Simulation summary

1. elpasolite CLYC: PBE lowest zone-center optical phonon frequency (negative if imaginary) 43.89 cm-1, relative permittivity ε_r (electronic contribution, averaged over directions) 2.877, n_avg (long-wavelength limit, mean over directions) 1.696, optical birefringence (extraordinary minus ordinary) 0.000; vs lab value: refractive index 1.81 (at 305 nm)
2. beta-gallium selenide, +1.12% shear deformation between [1-100] and [0001]: HSE06@PBE computed band gap 1.60 eV; vs lab value: unstrained GaSe (P63/mmc): band gap 2.0 eV
3. Hf3Si3N8 [C2, #5]: rSCAN (remark: doubtful: it includes the strain energy of another functional's geometry) ΔH_f -1.46 eV/atom
4. LuFe10Si2 [Immm]: PBE V/N 12.4 Å^3/atom
5. Ca3F2Br4 [I4/mmm, #139]: HSE06@PBE computed band gap 5.31 eV
6. Sr2MgReO6 [Fm-3m]: HSEsol magnetic moment 0.10 μ_B/atom
7. corundum-type gallium oxide, under biaxial strain of -1.2% in the (0001) plane: GFN1-xTB (tight binding) V/N 10.3 Å^3/atom; vs lab value: unstrained Ga2O3 (C2/m): volume 10.44 Å³/atom (273 K, diffraction)
8. Ge2SbAlS5, sheet, +0.8% biaxial strain in its plane: SevenNet-l3i5 (machine-learned potential) strain energy per atom 0.552 meV per atom, mean in-plane stress (σ_xx + σ_yy)/2 (negative in compression) 0.859 N/m
9. tellurium [Pm-3m, #221]: PBEsol (remark: doubtful) shear modulus (VRH average) 7.20 GPa, Young's modulus E in the Hill approximation 20.76 GPa, c11 96.71 GPa, c12 39.87 GPa; vs lab value: Te (hexagonal, P3121): Young's modulus 40 GPa; Te (trigonal, P3121): shear modulus 16 GPa
10. AgCu3O2 [R-3m], at 16 GPa: PBEsol lattice parameter a 5.262 Å, density 7.569 g/cm3, mean nearest-neighbour distance 1.843 Å, distance from silver to the closest atom in its first coordination shell 2.058 Å, longest Ag bond length in the first coordination shell 2.058 Å, volume change -12.25 %
11. tetragonal hafnium dihydride: PBEsol (remark: without LO-TO splitting) top zone-centre optical mode 1375 cm-1
12. Sr2InVO6 [Fm-3m], +2.25% shear strain between [110] and [001]: r²SCAN harmonic mean of the directional hole effective masses 1.278 m_e, strain energy per atom 1.505 meV per atom, shear stress σ_s 1.695 GPa
13. clinoenstatite (magnesium metasilicate): PBE ΔH_f -2.80 eV/atom; vs lab value: formation enthalpy -1545 kJ/mol (enstatite (monoclinic), 298 K)
14. SrSi6N8 [Imm2], -4.5% uniaxial strain along [001], other dimensions held: PBEsol strain energy per atom 27.10 meV per atom, σ_uniaxial (tensile > 0) -16.35 GPa
15. YScLa2O6 [P-3m1]: PBE V/N 16.5 Å^3/atom
16. cubic perovskite barium zirconate: PBEsol Poisson's ratio (Voigt–Reuss–Hill average) 0.250, aggregate compressional wave velocity V_P 6.865 km s⁻¹, transverse sound velocity v_t of the polycrystalline aggregate 3.966 km s⁻¹, elastic Debye temperature θ_D 535.5 K; vs lab value: Poisson's ratio 0.237 (polycrystal, 96% dense, 298 K), Debye temperature 544 K (from elastic constants, ultrasonic pulse echo)
17. Na3V6N11 [P4bm, #100], pressurized to 2.5 GPa: r2SCAN+rVV10 computed band gap 1.04 eV
18. TiPtSTe3, ultrathin sheet, ε_biax = +1.5% in plane: PBE (remark: doubtful) near-Fermi-level density of states (DOS, window half-width ≈ 0.2 eV) 0.191 states/eV per atom
19. GeSi5C6 [P3m1, #156]: LAK computed band gap 2.55 eV
20. Ti4PtNi3Si4 [Pm]: r²SCAN near-Fermi-level density of states (DOS, window half-width ≈ 0.4 eV) 0.456 states/eV per atom
21. Ti4CN3 [R-3m, #166], ε_biax = +1.5% in the (0001) plane, all other strains zero: LDA computed band gap 0.00 eV
22. K2TiMoO6 [P4/mmm], at 5 GPa: PET-OMat-S (machine-learned potential) V/N 12.0 Å^3/atom
23. Ga2AlNAs2 [Cm, #8]: MS2 near-Fermi-level density of states (DOS, window half-width ≈ 0.2 eV) 0.020 states/eV per atom
24. gamma-magnesium hydride, starting space group Pbcn: PBEsol energy relative to the rutile phase -2.13 meV per atom